Simulation summary

r²SCAN+rVV10 gives Lu2Te4O11 [C2/c] a volume per atom of 13.8 Å^3/atom. In experiments on it, the volume is 13.98 Å³/atom (293 K, diffraction).
r²SCAN+rVV10 gives bismuth selenoiodide [Pnma] an ε(0) of 23.5.
r²SCAN+rVV10 gives Sc2RuSi2 [C2/m] a largest plasma energy ħω_p along any direction of 2.38 eV and a largest minus smallest principal plasma frequency of 0.74 eV.
r²SCAN, of the electrons alone, at long wavelengths predicts that RbNa3Mg4F12 [Pmc21] has an index of refraction (n) of 1.400 and a n_max − n_min of 0.004.
r²SCAN gives SrGa2Ge2O8 [P21/c] an ε∞ (r2SCAN) of 2.89.
GGA-PBEsol gives potassium diiodoargentate [I4/mcm] a volume per atom of 33.0 Å^3/atom.
HSE gives LiScTeSe [P3m1] a theoretical smallest valence-to-conduction band separation at the same k-point of 2.37 eV and a theoretical SOC-corrected band gap of 1.53 eV.
GGA-PBEsol gives In2TeSe2 [Cc] a theoretical smallest valence-to-conduction band separation at the same k-point of 0.70 eV.
r²SCAN, for the best-conducting or the mean polarisation gives CaCdPb2 [P4/mmm] a lowest plasmon energy (best-conducting or mean polarization) of 11.08 eV.
r²SCAN+rVV10 gives KSrP [P4/nmm] a calculated density of 2.47 g/cm³, a ΔE vs. competing phases of 60 meV/atom and a cohesive energy Ec of 3.01 eV/atom.
HSE gives Cs4Th3O8 [R-3m] a theoretical smallest valence-to-conduction band separation at the same k-point of 3.37 eV.
r²SCAN predicts that rankinite (tricalcium disilicate) has a calculated density of 2.98 g/cm³, a ΔE vs. competing phases of 5 meV/atom and a cohesive energy Ec of 6.26 eV/atom. In experiments on Ca3Si2O7 (P21/c), the density is 2.99 g/cm³ (rankinite, from X-ray cell).